DFT results

Q: What does DFT (PBEsol) give for sphalerite zinc telluride (under biaxial strain of +3% in the (001) plane) (remark: without LO-TO splitting)?
A: The highest phonon wavenumber at q = 0 (without LO–TO splitting) is 178 cm⁻¹.
Measurements on unstrained ZnTe (zinc blende, F-43m) find a highest zone-centre phonon of 177 cm⁻¹ (single crystal, 300 K, off-resonance Raman).

Task: estimate the HSEsol result for IGZO (R3m, no. 160) (under biaxial strain of +2% in the (0001) plane).
Answer: calculated VBM–CBM gap 2.8 eV
As measured, unstrained InGaZnO4 (R-3m) has a band gap of 3.5 eV (single crystal).

Q: What does DFT (PBE) give for MoRu (P6̄m2, no. 187)?
A: The average volume per atom is 15 Å3/atom.

Task: estimate the mBJ result for Al₃Ga₂InN₆ (P3m1, no. 156) (uniaxially strained by -3% along [0001]).
Answer: calculated VBM–CBM gap 2.4 eV

Task: estimate the DFT (PBEsol) result for AgCoCu (Imm2, no. 44).
Answer: average volume per atom 13 Å3/atom

Task: estimate the PBE+D3(BJ) result for S₃SeSnV (P3m1, no. 156) (uniaxially strained by -3.6% along [11̄00]).
Answer: net spin moment 0.2 Bohr magnetons per atom

Task: estimate the DFT (r2SCAN) result for pyrochlore Lu₂Mn₂O₇.
Answer: net spin moment 0.5 Bohr magnetons per atom
In experiments on it, the saturation moment per atom is 0.4727 μB (powder, 5 K, magnetization versus field).

Q: What does DFT (PBEsol) give for CoFe₆Ni₅ (P4/mmm, no. 123)?
A: The unit-cell parameter a is 3.504 Å, the cell length c is 10.53 Å, the theoretical density is 8.833 g/cm^3, the average nearest-neighbour interatomic distance is 2.475 Å, the shortest Fe nearest-neighbour distance is 2.471 Å and the d_max from Fe to its first coordination shell is 2.485 Å.

Q: What does DFT (r2SCAN) give for Al₂Pd₃Ti (P3̄m1, no. 164)?
A: The density of states within about 0.2 eV of the Fermi energy is 0.339 states/eV per atom.

Task: estimate the PET-OMAD-S (machine-learned potential) result for Cd₅MgS₃Se₃ (P3m1, no. 156) (under biaxial strain of -1% in the (0001) plane).
Answer: strain energy per atom 1.415 meV/atom and ⟨σ∥⟩ (tension positive) -0.870 GPa

Q: What does HSE06+D3(BJ) give for Cd₂HgMgTe₄ (Cm, no. 8) (+2.4% axial strain along [001] at fixed cross-section)?
A: The calculated direct band gap is 1.405 eV.

Q: What does MS2 give for Al₄CuIr (P4/mmm, no. 123) (remark: doubtful: it includes the strain energy of another functional's geometry)?
A: The ΔEf is -0.3 eV/atom.

Q: What does DFT (PBE) give for Li2TaNbO6 (R3) (+0.75% biaxial strain in the (0001) plane)?
A: The calculated direct band gap is 3.547 eV.

Task: estimate the DFT (PBEsol) result for AlGaN₃Y (P3m1, no. 156) (same cell size and shape as YScGaN₃).
Answer: calculated VBM–CBM gap 1.1 eV

Task: estimate the GFN1-xTB (tight binding) result for C₅Si₄Sn (R3m, no. 160).
Answer: calculated direct band gap 2.384 eV

Q: What does PBE+U give for AlCo₂O₄ (Imma, no. 74)?
A: The unit-cell parameter a is 5.751 Å, the b-axis lattice constant is 5.790 Å and the cell length c is 8.150 Å.

Task: estimate the DFT (LDA) result for half-Heusler BiNiSc.
Answer: ν_VRH 0.269, longitudinal acoustic velocity (polycrystalline average) 4.748 km/s, speed of sound (shear waves, polycrystal) 2.671 km/s and ΘD (elastic) 331.8 K

Task: estimate the DFT (r2SCAN) result for CrNb2CN2 (Imm2).
Answer: calculated VBM–CBM gap 0.0 eV

Q: What does DFT (r2SCAN) give for NbSi₂Ta (P4/mmm, no. 123)?
A: The bulk modulus B0 is 162 GPa.

Q: What does GFN1-xTB (tight binding) give for Mo₂SSe₇W₂ (Cm, no. 8) (under biaxial strain of -0.75% in the (100) plane)?
A: The average volume per atom is 19 Å3/atom.

Q: What does DFT (r2SCAN) give for GeN₄Sn₂ (P2₁/m, no. 11) (uniaxially strained by -1.5% along [001])?
A: The d_max from N to its first coordination shell is 2.054 Å and the average transverse strain is 0.494 %.

Q: What does DFT (PBEsol) give for CrHf₂N₅Nb₂ (I4/mmm, no. 139) (under biaxial strain of -2.4% in the (001) plane)?
A: The ε⊥ (normal to the (001) plane) is 1.539 %.

Task: estimate the DFT (PBE) result for a sheet of NbWS4 (+2.4% biaxial strain in its plane).
Answer: density of states within about 0.2 eV of the Fermi energy 0.415 states/eV per atom, strain energy per atom 15.74 meV/atom and mean in-plane stress (σxx + σyy)/2 (negative in compression) 3.420 N/m

Q: What does DFT (PBE) give for AlAs₃In₅N₃ (Cm, no. 8) (uniaxially strained by +2.25% along [010])?
A: The d_max from Al to its first coordination shell is 1.930 Å and the average transverse strain is -0.683 %.